Simulation summary

[G0W0 and the Bethe-Salpeter equation, for the lowest exciton, which may be dark or indirect] Cd1 Cs2 Ge3 Se8 (P2₁2₁2₁), geometry optimized at the r²SCAN+rVV10 level: calculated optical gap = 2.61 eV; vs expt.: band gap 2.49 eV (orthorhombic)
[r2SCAN] Pd2HfGa (Fm-3m): lattice constant a = 6.375 Å
[r2SCAN+D4] α-CdSO₄: calculated least direct gap = 4.40 eV
[PBE+U] scheelite SrWO4 (I41/a): lattice constant a = 5.498 Å, lattice constant c = 12.082 Å; vs expt.: a = 5.417, c = 11.951 Å (scheelite)
[r2SCAN+D3] Nb₂AlC MAX phase (P6₃/mmc): formation energy = -0.6 eV per atom
[LC-ωPBE] Ge1 In2 Na2 Se6 (Cc), geometry optimized at the r²SCAN+rVV10 level: calculated least direct gap = 7.07 eV; vs expt.: band gap 2.47 eV (monoclinic)
[AM05] Cu6Sn5 (C2/c): lattice constant a = 10.957 Å, lattice constant b = 7.240 Å, lattice constant c = 9.731 Å, cell angle β = 98.52 degrees; vs expt.: a = 11.022, b = 7.282, c = 9.827 Å (on the paper's own axes)
[SCAN] Heusler Ru2TiSn (Fm-3m): lattice constant a = 6.232 Å
[PBE+D3] Ir1 Sn1 Zr1 (P6̄2c): formation energy = -0.8 eV per atom
[revPBE+D3] Cs4 Ge1 P4 Se12 (Pca2₁): lattice constant a = 14.259 Å, lattice constant b = 7.506 Å, lattice constant c = 24.517 Å; vs expt.: a = 14.327, b = 7.62, c = 24.63 Å (293 K, diffraction, on the paper's own axes)
[r2SCAN0] fluorite CaF₂: elastic constant C33 = 177 GPa, elastic constant C44 = 37.6 GPa, elastic constant C66 = 37.6 GPa; vs expt.: C44 33.9 GPa (fluorite, single crystal, 298 K), C66 33.8 GPa (fluorite, single crystal)
[PBEsol] I3 Pb1 Tl1 (Cmcm): formation energy = -0.6 eV per atom
[r2SCAN with independent particles and r2SCAN's gap] β-CdP2 (P43212), on the r2SCAN structure (remark: at long wavelengths): refractive index = 3.05, birefringence = 0.0665; vs expt.: refractive index 3.422 (single crystal, at 632.8 nm, in the basal plane, 293 K)
[B3LYP] tetragonal Na3PS4 (P-421c): calculated least direct gap = 3.80 eV; vs expt.: band gap 4.05 eV (powder, UV-vis diffuse reflectance)
[rVV10] zinc-blende CdS (F-43m): calculated band gap = 0.8 eV; vs expt.: band gap 2.4 eV (zincblende, 300 K, direct)
[revPBE+D3] Pb3(B3O7)(NO3) (Pnma) (remark: D3 may have made this false): volume = 14 Å³ per atom; vs expt.: volume 13.46 Å³/atom (293 K, diffraction)
[HSE06] Ga3 Rh1 (P4₂/mnm): formation energy = -0.6 eV per atom; vs expt.: formation enthalpy -179.6 kJ/mol (powder, high-temperature direct synthesis calorimetry)
[r2SCANh] pyrite-type MnTe₂: calculated band gap = 0.7 eV
[r2SCAN] cubic Sc₂O₃ (Ia3̄): volume = 12 Å³ per atom; vs expt.: volume 11.89 Å³/atom (296 K, diffraction)
[r2SCAN] BaTi4O9 (Pmmn), on the r2SCAN+D4 structure: electronic permittivity = 5.22
[HSE06] orthorhombic CuGeO₃, at the r2SCAN geometry (remark: on the structure from r²SCAN): electronic permittivity = 3.38; vs expt.: electronic permittivity 3 (along y)
[AM05] B4 C1 (Cm): lattice constant a = 8.741 Å, lattice constant b = 5.577 Å, lattice constant c = 5.027 Å, cell angle β = 118.73 degrees
[r2SCAN+D3] In2 Li2 S6 Si1 (Cc): formation energy = -1.1 eV per atom
[revPBE] C-type Y₂O₃: formation energy = -3.4 eV per atom; vs expt.: formation enthalpy -1905.3 kJ/mol, or -3.9494 eV/atom (298 K)
[revTPSS] stannite Cu₂ZnGeSe₄: volume = 22 Å³ per atom; vs expt.: volume 21.73 Å³/atom (diffraction)
[revPBE] CeSn3 (Pm-3m): isotropic shear modulus = 30.3 GPa, isotropic Young's modulus = 76.8 GPa, isotropic Poisson's ratio = 0.267, elastic constant C11 = 82.3 GPa, elastic constant C12 = 41.4 GPa, elastic constant C13 = 41.4 GPa; vs expt.: Young's modulus 69 GPa (nanoindentation), C11 81 GPa
[r2SCAN] rocksalt NaF: highest phonon at Γ with LO-TO splitting = 423 cm⁻¹, LO phonon at Γ = 423 cm⁻¹; vs expt.: zone-centre LO phonon 418 cm⁻¹ (cubic)
[r2SCAN with independent particles and HSE06's gap, where absorption reaches 1 per μm] cubic BP, at the r2SCAN geometry (remark: by direct transitions alone, 2.38 eV above the indirect gap): calculated optical gap = 4.34 eV; vs expt.: band gap 2.0 eV (zinc blende)
[SCAN] spinel CdCr2Se4 (Fd-3m): formation energy = -0.8 eV per atom
[r2SCAN+D3] orthorhombic Ca₂Ge: formation energy = -0.8 eV per atom
[vdW-DF2] hexagonal MnPtGa (P6₃/mmc): lattice constant a = 4.464 Å, lattice constant c = 5.792 Å; vs expt.: a = 4.334, c = 5.583 Å (single crystal, 300 K, single-crystal X-ray diffraction)
[MS2] Mn1 P1 S3 (C2/m): volume = 22 Å³ per atom